Computed values

AgNi (Pm-3m, No. 221); PET-OMat-S (machine-learned potential); compression modulus: 132 GPa
ordered Ba0.5Sr0.5LuSe3 (Cm, No. 8); GGA-PBEsol; formation energy from the elements: -1.7 eV per atom
La2AgCuSi2 (P-6m2, No. 187); HSE; formation energy from the elements: -0.6 eV per atom
Pd4Ag3 (I4/mmm, No. 139); GGA-PBEsol; electronic density of states near the Fermi level (within about 0.2 eV): 0.854 states/eV per atom
Nb4Pt (Fmmm, No. 69), on the lattice of Nb4Ni; r²SCAN; electronic density of states near the Fermi level (within about 0.2 eV): 0.950 states/eV per atom
TeS2 (C2), at 4 GPa; DFT-LDA; computed bandgap: 0.6 eV
Li2YBiTe4 (P2/m, No. 10); rev-vdW-DF2; reciprocal of the direction-averaged inverse hole effective mass: 0.231 mₑ; G_VRH: 20.88 GPa; Young's modulus (Voigt–Reuss–Hill average): 52.26 GPa; ν (Hill average): 0.251; aggregate compressional wave velocity VP: 3.289 km/s
TiCuRhGa (I-4m2, No. 119), on the lattice of TiIrRhGa; GGA-PBEsol; in-plane ρλ product: 13.21 10⁻¹⁶ Ω m²; bulk resistivity × MFP, c direction: 18.62 10⁻¹⁶ Ω m²
cadmium metastannate (P21/m, No. 11), -2.25% uniaxial strain along [010], other dimensions held; WC; computed direct band gap: 0.620 eV; vs experiment: unstrained CdSnO3 (Pnma): band gap = 3.0 eV (powder)
Ti2TaMoSi4 (Pmm2, No. 25); HSE (remark: doubtful: it includes the strain energy of another functional's geometry); formation energy from the elements: -0.4 eV per atom
HfNbC2 (Pmmn, No. 59); WC; electronic density of states near the Fermi level (within about 0.2 eV): 0.313 states/eV per atom
HfPtPd2 (P4/mmm, No. 123); GGA-PBEsol (remark: without LO-TO splitting); maximum zone-center phonon frequency (no LO-TO splitting): 201 cm-1
PbCO2Cl (C2/m, No. 12), +1% biaxial strain in the (010) plane; GGA-PBEsol; volume per atom: 16 A^3/atom
BaNiCuSi (P-6m2, No. 187); GGA-PBEsol; volume per atom: 20 A^3/atom
ilmenite-type calcium metaplumbate (R-3, No. 148); HSE; volume per atom: 14 A^3/atom
TiPtHg (P4/nmm, No. 129); r²SCAN; formation energy from the elements: -0.5 eV per atom
MgCu2SiSeTe3 (Cm, No. 8), +1.5% biaxial strain in the (001) plane; HISS; min. optical phonon freq. at Γ (imag. as negative): 56.13 cm-1
SrLaInSn (F-43m, No. 216); r²SCAN; min. optical phonon freq. at Γ (imag. as negative): 93.46 cm-1
Pt2PdSi (Fmmm); r²SCAN; density: 15.01 g/cc; nearest-neighbor distance averaged over all atoms: 2.489 Å; lattice parameter a: 7.669 Å; b: 7.674 Å; unit cell dimension c: 7.889 Å; mean bond length between the Si site and its 12 nearest neighbours: 2.755 Å
Ba3SrTa2Se9 (P-3m1); MACE-MPA-0 (machine-learned potential); compression modulus: 33 GPa
paramontroseite VO2 (Pnma), -2% biaxial strain in the (001) plane; PBEsol+U; electronic density of states near the Fermi level (within about 0.4 eV): 0.140 states/eV per atom; spin polarization near the Fermi level: 99.93 %; maximum local spin moment: 1.092 Bohr magnetons
ordered ZnSe0.25Te0.75 (R-3m, No. 166); r²SCAN; electronic density of states near the Fermi level (within about 0.2 eV): 0.385 states/eV per atom
La3GaO (Pm-3m); mBEEF; electronic density of states near the Fermi level (within about 0.2 eV): 0.626 states/eV per atom
WCu4Al (Cmmm); r²SCAN (remark: doubtful: two programs disagree under PBEsol); b: 10.88 Å